Simulation summary

Compound, Space group, System, Method, Remark, Result, measured
BeCdGe2As4, I-42m, -, HSE06, -, ΔHf -0.14 eV atom⁻¹, -
TbMn6Ge6, P6/mmm, -, r²SCAN, 4f moments left out, maximum local magnetic moment 2.46 Bohr magnetons; spontaneous magnetization 0.00 T; absolute value of the spin polarization at EF 0.00 %; ferromagnetic stabilization energy relative to the lowest competing magnetic order -18 meV per magnetic atom, "ordered moment = 8.43 μB (for Tb, 2 K, neutron diffraction)"
Mg3Al2N4, No. 15, -, Boltzmann equation in the hybrid HSE06, -, "coherence (tunnelling) conductivity normalised to total κL at 300 K (HSE06 + BTE) 10.63 %; anisotropy factor κ_lat(max)/κ_lat(min) at T = 300 K from the BTE with the HSE06 hybrid functional 1.42; κL along the lowest-κ direction at 300 K (HSE06, BTE) 7.49 W/(m K); HSE06 mean relative line width of the phonon modes at 300 K from the Peierls-Boltzmann equation 1.99 %; HSE06 lattice thermal conductivity κ_lat at 300 K, averaged over x, y and z 8.9 W/(m K)", -
Hg2BeTe3, No. 36, -, HSE06, -, magnetic moment per atom 0.00 Bohr magnetons per atom, -
Bi3ScO6, No. 148, -, r2SCAN+rVV10, -, compression modulus 84 GPa, -
Ba6Bi3O (111) surface, No. 36, -, PBEsol, -, specific surface energy 0.36 J m-2, -
Sc3CoSi3, C2/m, -, r²SCAN, the magnetic order is undecided, magnetic moment per atom 0.00 Bohr magnetons per atom, -
α-SrCr2O4 (001) surface, -, -, r²SCAN, -, specific surface energy 1.61 J m-2, -
wurtzite LiBr, P63mc, -, HSE06, -, magnetic moment per atom 0.00 Bohr magnetons per atom, -
Dy2Hg3 (20-1) surface, No. 11, -, r²SCAN, -, vacuum work function 3.02 eV, -
chalcopyrite MgSnAs2, I-42d, -, r²SCAN, -, mass per unit volume 4.40 g/cm³; energy relative to competing phases -41 meV per atom; cohesion energy 3.08 eV atom⁻¹, -
potassium hexaboride, No. 221, -, r²SCAN, -, 800 nm reflectivity contrast between light polarizations 0 points, -
wurtzite gallium monophosphide (21-30) surface, No. 186, -, r²SCAN, -, specific surface energy 0.81 J m-2, "GaP (zinc-blende, F-43m): surface energy = 1.9 J/m² ((110) face)"
Zn3BeTe4, No. 121, temperature: 300, r2SCAN+rVV10, -, "c-axis phonon thermal conductivity κph at T = 300 K (Boltzmann transport equation, r²SCAN meta-GGA) 15.11 W/(m K)", -
Ruddlesden–Popper Sr4V3O10, -, "wavelength: 633, thickness: 10", r2SCAN+U, -, smallest principal plasma frequency ħω_p 0.01 eV; second-highest principal plasma energy divided by the highest 0.24; optical transmission window width above the lowest-energy plasmon 1.47 eV; reflectance R at λ = 633 nm 15 %; −ε1/ε2 at 633 nm 0.00; CIE 1976 lightness (L*) 48, -
Ti2Nb5, No. 12, -, r²SCAN, -, mass per unit volume 7.49 g/cm³; energy relative to competing phases 27 meV per atom; cohesion energy 5.91 eV atom⁻¹; DOS at EF 1.53 per eV per atom, -
RaSc2F8 (11-1) surface, No. 12, -, r²SCAN, -, ionisation energy 9.31 eV, -
ZnSnAsP, No. 24, -, r2SCAN+rVV10, -, "lattice thermal conductivity along the most conductive direction at 300 K (BTE, r2SCAN) 25.98 W/(m K)", -
Cu3O2(BO3), No. 14, -, r2SCAN+U, -, maximum local magnetic moment 0.67 Bohr magnetons; spontaneous magnetization 0.00 T; ferromagnetic stabilization energy relative to the lowest competing magnetic order -9 meV per magnetic atom, -
LaPd2In, P63/mmc, (11-20) surface, r²SCAN, -, vacuum work function 3.47 eV, -
MnCo8, No. 139, -, r²SCAN, -, "second-highest principal plasma energy divided by the highest 0.93; solar absorptance αs (flat surface) 33 %; T_vis (daylight, 10 nm thick film) 21 %; −ε1/ε2 at 250 nm 0.79; reflectance R at λ = 250 nm 55 %; 250 nm reflectivity contrast between light polarizations 1 points", -
LaPd4Te2, P42/mnm, -, r²SCAN, -, magnetic moment per atom 0.00 Bohr magnetons per atom, -
SiSe, Pnma, -, r2SCAN+rVV10, -, magnetic moment per atom 0.00 Bohr magnetons per atom, -
YCo2B2, I4/mmm, -, r²SCAN, -, volume per atom 11.8 Å³/atom, volume = 11.84 Å³/atom (diffraction)